{"compound": "trigonal SrGe2Te3", "space_group": "P-3m1", "method": "rev-vdW-DF2", "theoretical Eg (direct) [eV]": 0.857}
{"compound": "BiNbO4", "space_group": "Cmc21", "system": "+1.5% uniaxial strain along [010]", "measured": "unstrained BiNbO4 (P-1): band gap 3.36 eV (powder, diffuse reflectance)", "method": "HSE", "theoretical Eg (direct) [eV]": 3.982}
{"compound": "Ag2HgSnS2Se2", "space_group": "Fmm2", "method": "HSE", "theoretical Eg (direct) [eV]": 0.658, "direction-averaged hole mass mh (harmonic mean) [m0]": 0.243}
{"compound": "orthorhombic TiNa2K2Te4", "space_group": "C222", "system": "-2% biaxial strain in the (100) plane", "method": "r²SCAN", "theoretical Eg (direct) [eV]": 1.435}
{"compound": "trigonal ZrLuSbO6", "space_group": "P312", "method": "HISS", "theoretical Eg (direct) [eV]": 5.866}
{"compound": "tetragonal SnFr2Cl4", "space_group": "I4/mmm", "method": "r²SCAN", "theoretical Eg (direct) [eV]": 1.773}
{"compound": "orthorhombic Zn4SSe2Te", "space_group": "Pmm2", "method": "HSE", "theoretical Eg (direct) [eV]": 2.024}
{"compound": "BeCd2STe2", "space_group": "I-4m2", "method": "GGA-PBEsol", "theoretical Eg (direct) [eV]": 0.932}
{"compound": "rhombohedral B2AsSb", "space_group": "R3m", "method": "sX-LDA", "theoretical Eg (direct) [eV]": 1.781}
{"compound": "8H-SiC", "space_group": "P63mc", "measured": "SiC (cubic, F-43m): smallest direct gap 6.0 eV (300 K)", "method": "HSE", "theoretical Eg (direct) [eV]": 3.882}
{"compound": "tetragonal PdKCsH2", "space_group": "I4mm", "system": "on the lattice of RbKPdH2", "method": "HSE", "theoretical Eg (direct) [eV]": 2.061}
{"compound": "ScAgS2", "space_group": "P-421m", "method": "RS-DDH", "theoretical Eg (direct) [eV]": 1.525}
{"compound": "tetragonal SnHgCuAgSe4", "space_group": "I-4", "system": "on the lattice of AgCuHgGeSe4", "method": "HSE", "theoretical Eg (direct) [eV]": 0.281}
{"compound": "BaBi2O4", "space_group": "C2/m", "system": "at 3 GPa", "method": "mBEEF", "theoretical Eg (direct) [eV]": 2.833}
{"compound": "delafossite AgInO2", "space_group": "R-3m", "system": "-3% uniaxial strain along [11-20]", "measured": "unstrained AgInO2 (3-layer polytype, R-3m): smallest direct gap 3.0 eV (powder, diffuse reflectance)", "method": "WC", "theoretical Eg (direct) [eV]": 0.943}
{"compound": "CuIn2AsSe2", "space_group": "I-4m2", "method": "B1WC", "theoretical Eg (direct) [eV]": 0.261}
{"compound": "triclinic ZnMgSi2Sb3P", "space_group": "P1", "system": "-1.6% uniaxial strain along [001]", "method": "HSE", "theoretical Eg (direct) [eV]": 1.226, "strain-induced change in total energy [meV/atom]": 1.795, "uniaxial stress (tension positive) [GPa]": -1.356}
{"compound": "trigonal AlGaBAs3", "space_group": "P3m1", "method": "r²SCAN0", "theoretical Eg (direct) [eV]": 1.878}
{"compound": "orthorhombic CdSrBaAs2", "space_group": "Cmc2_1", "method": "DD-PBE0", "theoretical Eg (direct) [eV]": 1.099}
{"compound": "Cd4Zn4S7Se", "space_group": "P3m1", "method": "r²SCAN+SOC", "theoretical Eg (direct) [eV]": 1.118}
{"compound": "wolframite-type MgWO4", "space_group": "P2/c", "measured": "band gap 4.06 eV (wolframite, direct, optical absorption)", "method": "mTASK", "theoretical Eg (direct) [eV]": 4.505}
{"compound": "Pb3ZnTe4", "space_group": "C2/m", "method": "r²SCAN", "theoretical Eg (direct) [eV]": 0.961}
{"compound": "monoclinic Pb2MgI6", "space_group": "C2/m", "method": "HISS", "theoretical Eg (direct) [eV]": 3.574}
{"compound": "tetragonal SrLiAs", "space_group": "P4/nmm", "method": "HSE", "theoretical Eg (direct) [eV]": 1.497}
{"compound": "4H-SnS2", "system": "-1.2% uniaxial strain along [11-20]", "measured": "unstrained SnS2 (P-3m1): smallest direct gap 2.88 eV (optical measurement)", "method": "HSE06+D3(BJ)", "theoretical Eg (direct) [eV]": 2.413}
{"compound": "rhombohedral Al4PAsSb2", "space_group": "R3m", "system": "+3.6% shear strain between [1-100] and [11-20]", "method": "CAM-B3LYP+SOC", "theoretical Eg (direct) [eV]": 3.544, "strain-induced change in total energy [meV/atom]": 4.833, "shear stress τ [GPa]": 1.696}
{"compound": "monoclinic MgLiAgO2", "space_group": "C2/m", "method": "HSE", "theoretical Eg (direct) [eV]": 2.411}
{"compound": "orthorhombic TaSn2ScO6", "space_group": "Amm2", "method": "rev-vdW-DF2", "theoretical Eg (direct) [eV]": 2.564}
{"compound": "monoclinic Ba6S5Te", "space_group": "C2/m", "method": "GLLB-SC", "theoretical Eg (direct) [eV]": 4.154}
{"compound": "monoclinic Al2Ca3As4", "space_group": "C2/c", "system": "-2.4% biaxial strain in the (010) plane", "method": "GGA-PBEsol", "theoretical Eg (direct) [eV]": 0.853}
{"compound": "monoclinic Sb2AsS2", "space_group": "C2/m", "method": "SCAN+rVV10", "theoretical Eg (direct) [eV]": 0.452}
{"compound": "monoclinic Pb3Ca2O8", "space_group": "C2/m", "system": "at 15 GPa", "method": "SOGGA11-X", "theoretical Eg (direct) [eV]": 4.917}